Computed values

crystal  symmetry  system  method  volume [Å³ per atom]  measured
zinc silicate-V  -  (001) in-plane biaxial strain of -1.5%  r2SCAN  9.8  unstrained Zn2SiO4 (Imma): volume 9.90 Å³/atom (diffraction)
SbTeSe₃  P2₁/m  under 6 GPa  OFR2  24.2  -